Computed values

We ran TASK on SiO2 [P21/c] and found that its hole mass (harmonic mean over directions) is 3.246 m_e.
We ran hybrid DFT (HSE06) on magnesium tin telluride (Mg2SnTe4) [I-42m] and found that its volume is 36.5 Å³ per atom.
We ran HSE06+D3(BJ) on C9H8INO2S [P-1] (at 6 GPa) (remark: doubtful: the cell isn't fully relaxed) and found that its theoretical smallest direct gap is 3.625 eV.
When zirconium hafnium germanide (Zr2Hf2Ge3) [C2/m] is calculated with PET-OMAD-S (machine-learned potential), the lowest optical phonon at the zone centre (negative if imaginary) is 81.36 cm⁻¹.
When Ge2Sn3S6Se4 [P3m1] (on the lattice of Ti2Sn3S6Se4) is calculated with HSE06+D3(BJ), the theoretical smallest direct gap is 1.452 eV.
When manganese tin sulfide (MnSnS4) [P2/m] (spins alternating (010) planes) is calculated with r²SCAN+rVV10, the largest spin moment on one atom is 3.178 μB and the energy relative to the ferromagnetic start is 47.80 meV per Mn atom.
We ran r²SCAN+D3(BJ) on CTe2 [P4_2/mnm] (at 2 GPa) and found that its change in volume is -15.43 %.
When NaScRuH6 [F-43m] (on the lattice of NaLaRuH6) is calculated with DFT (r2SCAN) (remark: doubtful), the hole mass (harmonic mean over directions) is 8.783 m_e.
When Pt2Pd3Si4 [P3m1] (at 10 GPa) is calculated with HISS, the volume is 14.8 Å³ per atom.
When CdBe2S3 [Cc] (on the lattice of MgBe2S3) is calculated with LC-ωPBE, the onset of strong absorption (10 per μm) is 9.357 eV, the reflectance at 589 nm is 10.08 %, the refractive index at 589 nm is 1.930, the extinction coefficient at 589 nm is 0.000, the refractive index at 193 nm is 2.136 and the extinction coefficient at 193 nm is 0.000.
We ran hybrid DFT (HSE06) on silver aluminum telluride (AgAl2Te4) [P-42m] and found that its elastic constant C33 is 40.65 GPa, its elastic constant C44 is 14.95 GPa, its Poisson's ratio (Hill average) is 0.340, its longitudinal speed of sound in a polycrystal is 2.953 km/s, its transverse speed of sound in a polycrystal is 1.455 km/s and its elastic Debye temperature is 153.3 K.
When lithium cobalt chloride (LiCoCl3) [Cmc2_1] (spins alternating (001) planes) is calculated with r²SCAN+rVV10 (remark: doubtful: it includes the strain energy of another functional's geometry), the energy relative to the ferromagnetic start is 0.65 meV per Co atom.
When aluminum tantalum niobium oxide (Al2TaNbO8) [Cm] (-1% biaxial strain in the (100) plane) is calculated with DFT-PBEsol, the hole mass (harmonic mean over directions) is 2.823 m_e, the energy relative to the unstrained cell is 2.722 meV/atom and the mean in-plane stress, positive in tension is -3.472 GPa.
We ran DFT (LDA) on intermetallic SrPt4Sn [F-43m] and found that its density of states within about 0.2 eV of the Fermi level is 0.578 states/eV per atom.
When Mo2VSi3C6 [P3m1] is calculated with DFT (r2SCAN), the density is 4.864 g/cm³, the mean distance to the nearest neighbour is 1.916 Å, the lattice constant a is 3.106 Å, the lattice constant c is 16.31 Å and the mean distance from the V site to its 4 nearest neighbours is 1.951 Å.
In experiments on CsGeTaS5 (triclinic), the band gap is 1.99 eV. When CsGeTaS5 [P-1] is calculated with hybrid DFT (HSE06), the theoretical band gap is 1.85 eV.
We ran DFT (LDA) on tetragonal WBaO4 (-2% biaxial strain in the (100) plane) and found that its theoretical band gap is 4.60 eV.
When vanadium indium nitride (V7InN2) [P4/mmm] is calculated with MACE-MPA-0 (machine-learned potential), the lowest optical phonon at the zone centre (negative if imaginary) is 103.2 cm⁻¹.
When ruthenium germanide (RuGe2) [I4/mcm] is calculated with DFT-PBEsol, the density of states within about 0.4 eV of the Fermi level is 0.533 states/eV per atom, the shear modulus (Hill average) is 82.04 GPa, the Young's modulus (Hill average) is 212.4 GPa, the elastic constant C11 is 292.5 GPa, the elastic constant C12 is 113.4 GPa and the elastic constant C13 is 108.2 GPa.
As measured, unstrained TiSi2 (Fddd) has a volume of 14.14 Å³/atom (diffraction). When C40 TiSi2 [P6222] (-1% biaxial strain in the (10-10) plane) is calculated with DFT (r2SCAN), the volume is 13.7 Å³ per atom.
We ran rev-vdW-DF2 on 4H-SnS2 [P6_3mc] and found that its volume is 23.1 Å³ per atom.
When Ga2In5NSb6 [R3m] is calculated with hybrid DFT (HSE06), the theoretical band gap is 0.00 eV.
We ran DFT (r2SCAN) on GePb2C2Sn [I-4m2] and found that its formation energy is 0.96 eV per atom.
When Sn2SSe3 [Cm] is calculated with HSE06+D3(BJ), the theoretical smallest direct gap is 2.605 eV.